4H-SiC (P63mc), started as P63mc (form 1)
functional: optB88-vdW
calculated band gap: 2.57 eV
expt.: band gap = 3.26 eV (4H, below 5 K)

TiSnTaS6 (P3m1), +2% biaxial strain in the (0001) plane, other dimensions held
functional: PBE+D3(BJ)
calculated band gap: 0.00 eV

wurtzite BP (P63mc), -1.5% uniaxial strain along [11-20]
functional: GW (G₀W₀@PBE)
calculated band gap: 1.57 eV
expt.: unstrained BP (F-43m): band gap = 2.0 eV (298 K)

orthorhombic Ba3ZrTi2O9 (Pmm2), at 2.5 GPa
functional: HSEsol
calculated band gap: 3.62 eV

tetragonal BaTiO2Te (I4mm)
functional: HSE03
calculated band gap: 0.00 eV

hexagonal Co3Pd (P-6m2), on the lattice of Co3Cu
functional: r2SCAN meta-GGA
calculated band gap: 0.00 eV

orthorhombic ZnSnN2 (Ima2)
functional: revPBE+D3(BJ)
calculated band gap: 0.00 eV

cubic GeCo (Pm-3m), no spin
functional: r2SCAN meta-GGA
calculated band gap: 0.00 eV
expt.: GeCo (P213): band gap = 0 eV (metallic, no gap)